Computed values

Task: estimate the vdW-DF3-opt2 result for Cs3As (P6_3cm, #185).
Answer: lattice parameter a 10.660 Å and c lattice constant 11.110 Å
In experiments on Cs3As (P63cm), a = 10.783, c = 11.147 Å (single crystal, 293 K, single-crystal X-ray diffraction).